DFT results

DFT (PBEsol) run on ScTiCu4SiAl [P4/mmm] finished: K0 = 141 GPa
DFT (PBEsol) run on GeCu2O4 [Fddd] (remark: doubtful: it relaxed to a cell whose proportions differ from the given one's by over 8%) finished: largest single-site spin moment (m_max) = 0.562 Bohr magnetons; vs experimental value: GeCu2O4 (I41/amd): ordered moment 0.89 μB (for Cu, 2 K, neutron powder diffraction)
hybrid DFT (HSE06) run on PtTe2 (platinum ditelluride) [P-3m1], ε_biax = -0.8% in the (0001) plane finished: min. optical phonon freq. at Γ (imag. as negative) = 120.3 1/cm
DFT (PBEsol) run on In4NPAs2 [P3m1], ε_biax = +1.5% in the (10-10) plane finished: min. optical phonon freq. at Γ (imag. as negative) = 33.32 1/cm
r2SCANh run on SiSn [P63mc], +2% (0001) biaxial strain, out-of-plane dimension fixed finished: calculated Eg = 0.74 eV
HSEsol run on Ti3Fe2Zn [P4/mmm], at a pressure of 5 GPa finished: calculated Eg = 0.00 eV
DFT (PBEsol) run on Ba2AuP [Fm-3m] (remark: doubtful) finished: mean electronic dielectric constant ε∞ = 20.10, zero-frequency electronic refractive index (directional average) = 4.483
DFT (r2SCAN) run on In3Ga2Bi5 [R3m], lattice fixed to that of In3Ga2Sb5 finished: DOS within ~0.2 eV of EF = 0.051 states/eV per atom
revPBE0+SOC run on La2YScO6 [P-6m2] finished: calculated minimum vertical band gap = 3.828 eV
DSH run on Li4CuNBrCl [Imm2], -0.5% biaxial strain in the (010) plane finished: calculated Eg = 3.82 eV
rev-vdW-DF2 run on CaLaS2 [R-3m], lattice fixed to that of CaYS2 finished: DOS within ~0.2 eV of EF = 0.314 states/eV per atom, mean magnitude of the group velocity on the Fermi surface = 6.861 10⁵ m/s
DFT (PBEsol) run on Ge2N2O [Cmc21], ε_[010] = -2%, uniaxial finished: strain-induced change in total energy = 2.326 meV/atom, axial stress under uniaxial loading (tensile positive) = -2.655 GPa
DFT (r2SCAN) run on Rb2CuBr3Cl [Amm2] (remark: not the ground state) finished: largest single-site spin moment (m_max) = 0.499 Bohr magnetons
DFT (r2SCAN) run on Li3TaO4 [C2/m], -1% biaxial strain in the (001) plane finished: min. optical phonon freq. at Γ (imag. as negative) = 111.6 1/cm, mean electronic dielectric constant ε∞ = 3.735, zero-frequency electronic refractive index (directional average) = 1.933
DFT (PBEsol) run on Pd4Te7Se [P3m1] finished: K0 = 70 GPa
vdW-DF2 run on Ag2In3 [P-3m1] finished: calculated Eg = 0.00 eV